{"formula": "CSi7", "sg": "I-42m", "xc": "GGA-PBEsol", "average volume per atom [Å3/atom]": 17.0}
{"formula": "Zn2Ba2AsSbF2", "sg": "P4mm", "xc": "r2SCAN+SOC", "average volume per atom [Å3/atom]": 22.8}
{"formula": "Pb2PtCaO6", "sg": "Cmmm", "case": "+4.5% axial strain in the [100] direction", "xc": "DFT-LDA", "average volume per atom [Å3/atom]": 14.2}
{"formula": "ZnCdMgO3", "sg": "P-3m1", "xc": "HISS", "average volume per atom [Å3/atom]": 10.5}
{"formula": "GaCuCl4", "sg": "I-4", "xc": "Hartree-Fock", "average volume per atom [Å3/atom]": 35.7, "expt.": "GaCuCl4 (P-42c): volume = 24.90 Å³/atom (288 K, diffraction)"}
{"formula": "Sr6Sb2AsBr3", "sg": "C2/m", "xc": "r²SCAN", "average volume per atom [Å3/atom]": 35.9}
{"formula": "AlMoTa2N2", "sg": "P4/nmm", "xc": "r²SCAN", "average volume per atom [Å3/atom]": 12.2}
{"formula": "ordered MgS0.5Te0.5", "sg": "P3m1", "case": "-1% axial strain in the [0001] direction", "xc": "vdW-DF3-opt2", "average volume per atom [Å3/atom]": 27.7}
{"formula": "h-MgO", "sg": "P63/mmc", "case": "+1.5% (11-20) biaxial strain", "xc": "GGA-PBEsol", "average volume per atom [Å3/atom]": 11.3, "expt.": "unstrained MgO (Fm-3m): volume = 9.34 Å³/atom (diffraction)"}
{"formula": "CdZnGa4O8", "sg": "R3m", "xc": "r²SCAN", "average volume per atom [Å3/atom]": 10.9}
{"formula": "W2TaN3", "sg": "R32", "xc": "MS-B86bl", "average volume per atom [Å3/atom]": 10.4}
{"formula": "Zn4HfAl", "sg": "P6/mmm", "xc": "DFT-LDA", "average volume per atom [Å3/atom]": 14.9}
{"formula": "Ni2PdW", "sg": "I-4m2", "xc": "GGA-PBEsol", "average volume per atom [Å3/atom]": 12.6}
{"formula": "TaRuN2", "sg": "P321", "xc": "r²SCAN", "average volume per atom [Å3/atom]": 11.1}
{"formula": "ordered InP0.8Sb0.2", "sg": "Cm", "xc": "PBEsol+D3(BJ)", "average volume per atom [Å3/atom]": 26.6}
{"formula": "GaAlBeTe3Se", "sg": "P1", "xc": "PET-OMAD-S (machine-learned potential)", "average volume per atom [Å3/atom]": 26.4}
{"formula": "Ti2NbSi2", "sg": "P4/mbm", "case": "-3% uniaxial strain along [110]", "xc": "PET-OMat-S (machine-learned potential)", "average volume per atom [Å3/atom]": 15.4}
{"formula": "Ga3AsP2", "sg": "Cmc21", "xc": "r²SCAN", "average volume per atom [Å3/atom]": 21.0}
{"formula": "Mg3Zr2TiPd6", "sg": "Immm", "xc": "EAM (force field)", "average volume per atom [Å3/atom]": 17.9}
{"formula": "Cu2ZrSiGe", "sg": "Cmcm", "xc": "TM", "average volume per atom [Å3/atom]": 14.6}
{"formula": "KCe2FeO6", "sg": "R-3", "xc": "r²SCAN", "average volume per atom [Å3/atom]": 15.4}
{"formula": "In4SbBi3", "sg": "P-43m", "xc": "SG4", "average volume per atom [Å3/atom]": 37.0}
{"formula": "Zr2AgAl", "sg": "Pmm2", "xc": "r²SCAN", "average volume per atom [Å3/atom]": 19.6}
{"formula": "Ga2SrH2", "sg": "P-3m1", "xc": "GGA-PBEsol", "average volume per atom [Å3/atom]": 15.0, "expt.": "volume = 15.71 Å³/atom (diffraction)"}